First-principles data

We ran GGA-PBEsol on Zr₆PtAl₂ [P-62m] and found that its enthalpy of formation is -0.5 eV/atom.

When HfNi₃ [Pm-3m] is calculated with RPA@PBEsol (remark: doubtful: it includes the strain energy of another functional's geometry), the enthalpy of formation is -0.5 eV/atom. When HfNi3 (P63/mmc) is measured, the formation enthalpy is -200 kJ/mol.

When YLu₅WO₁₂ [P1] is calculated with r²SCAN, the enthalpy of formation is -3.6 eV/atom.

We ran LDA on Al₂GaB₆ [R-3m] and found that its enthalpy of formation is 0.1 eV/atom.

When Na2MgSnBr6 [R3] is calculated with GGA-PBEsol, the enthalpy of formation is -1.4 eV/atom.

We ran LAK on V₅Pt₃ [P-4m2] (remark: doubtful: it includes the strain energy of another functional's geometry) and found that its enthalpy of formation is -0.5 eV/atom.

We ran vdW-DF-cx on FrRbAg₂TeSe [C2/m] (remark: doubtful: it includes the strain energy of another functional's geometry) and found that its enthalpy of formation is -0.6 eV/atom.

We ran TM on HfTa2W3 [Amm2] (remark: doubtful: it includes the strain energy of another functional's geometry) and found that its enthalpy of formation is 0.0 eV/atom.

We ran AM05 on TiHfMoC3 [Imm2] and found that its enthalpy of formation is -0.6 eV/atom.

We ran r²SCAN on MnCN₂ (manganese(II) carbodiimide) [R-3m] and found that its enthalpy of formation is -0.3 eV/atom.

We ran GGA-PBEsol on In₂AlSb₃ [Cm] and found that its enthalpy of formation is 0.0 eV/atom.

We ran HSE on Ca₂MgY₃Te₃Se₃ [Cm] and found that its enthalpy of formation is -1.7 eV/atom.

We ran PET-OMAD-S (machine-learned potential) on TiAgAl5 [P4/mmm] (remark: doubtful: it relaxed to a cell whose proportions differ from the given one's by over 8%) and found that its enthalpy of formation is -0.1 eV/atom.

When HfTiNi₂W₂ [Imm2] is calculated with vdW-DF2 (remark: doubtful: it includes the strain energy of another functional's geometry), the enthalpy of formation is 0.0 eV/atom.

We ran HSE on ZrVB₄ [Immm] and found that its enthalpy of formation is -0.8 eV/atom.

We ran SOGGA on RhCdAuZn₃ [I4/mmm] and found that its enthalpy of formation is -0.2 eV/atom.

When HfMoN₂ [Pmma] is calculated with GGA-PBEsol, the enthalpy of formation is -1.1 eV/atom.

We ran GGA-PBEsol on YZnSn₂ [P4/nmm] and found that its enthalpy of formation is -0.5 eV/atom.

We ran HSE on Mg₂HgSSe₂ [P3m1] and found that its enthalpy of formation is -1.1 eV/atom.

We ran GGA-PBEsol on Zr2PdN [R3m] and found that its enthalpy of formation is -1.2 eV/atom.

When ZnAl₂SnN₄ [Pm] is calculated with r²SCAN, the enthalpy of formation is -0.8 eV/atom.

When Ru₂GaAl [P4/mmm] is calculated with r²SCAN, the enthalpy of formation is -0.5 eV/atom.

When Na₂LiGaI₄ [I4/mmm] is calculated with GGA-PBEsol, the enthalpy of formation is -1.2 eV/atom.

When Sr₅BaO₆ [C2/m] is calculated with LDA (remark: doubtful: it includes the strain energy of another functional's geometry), the enthalpy of formation is -3.1 eV/atom.